Computed values

Li2Mg(1 0 0) surface (Cmcm), 9.8 Å thick layer by PBEsol -> work function 3.54 eV
211 MAX phase Ti2AlC(10-10) surface, 10.6 Å thick layer by PBE -> work function 3.72 eV
TaW6(0 1 0) surface (Fmmm), 11.2 Å thick layer by r2SCAN -> work function 4.83 eV
NbWTe3S, ultrathin sheet by PBEsol -> work function 5.01 eV
TaWMo2(0 1 0) surface (Cmm2), 11.4 Å thick layer by LDA -> work function 4.50 eV
Au2Al, (001) surface slab, ~9 Å thick, outermost Au replaced by Hg by PBE -> work function 4.53 eV
WSSe, Bi-on-Se substitution in a sheet, 8.33% Bi substitution by r2SCAN (remark: doubtful) -> work function 4.96 eV
Ta2AsP, (010) film, about 8 Å thick ({100} on the underlying tetragonal axes) by PW91 -> work function 4.73 eV
LaFeSi(1 0 1) surface (P4/nmm), 10.5 Å thick layer by PW91 (remark: doubtful) -> work function 3.57 eV [experiment: LaFeSi (P4/nmm): work function = 3.2 eV (powder)]
CuSn4AuBi4(1 0 0) surface (C2), 6.6 Å thick layer by r2SCAN -> work function 3.89 eV
WSiC2(11-20) surface (R3m), 4.7 Å thick layer by PBE -> work function 4.59 eV
Ru5Ni(1 0 0) surface (Pmn2_1), 8.1 Å thick layer by r2SCAN+rVV10 -> work function 4.56 eV
Li2CdSiGe2(11-20) surface (R3m), 8.7 Å thick layer by PBEsol+D3(BJ) (remark: doubtful) -> work function 3.71 eV
Ta2CS(11-20) surface (R-3m), 8.1 Å thick layer by r2SCAN -> work function 4.09 eV
AgCrS2 (R3m), (11-20) surface, 3.5 Å film by r2SCAN -> work function 5.13 eV
Ti5VN6(1 0 0) surface (C2/m), 6.3 Å thick layer by r2SCAN -> work function 2.77 eV
MnP-type PtGe(1 0 0) surface, 11.7 Å thick layer by PBE -> work function 4.76 eV
GeBi2Se4 (R3m), ultrathin sheet, layer count 2 by LDA (remark: doubtful) -> work function 6.05 eV
AlCu, (100) surface slab, ~11 Å thick, outermost Al replaced by In by r2SCAN -> work function 4.21 eV
C54 TiSi2(0 0 1) surface (Fddd), 10.6 Å thick layer by PBEsol -> work function 3.75 eV [experiment: TiSi2 (Fddd): work function = 4 eV (approximate mid-value of reported values)]
InBi(0 0 1) surface (P4/nmm), 4.9 Å thick layer by PBEsol -> work function 4.56 eV
SrAgNiAs2(1 0 0) surface (I-4m2), 6.4 Å thick layer by r2SCAN -> work function 3.80 eV
SrLa, (11-20) surface slab, ~12 Å thick, outermost Sr replaced by Ba by PBEsol -> work function 2.35 eV
Ir2Al9(0 0 1) surface (P2_1/c), 4.4 Å thick layer by r2SCAN -> work function 4.50 eV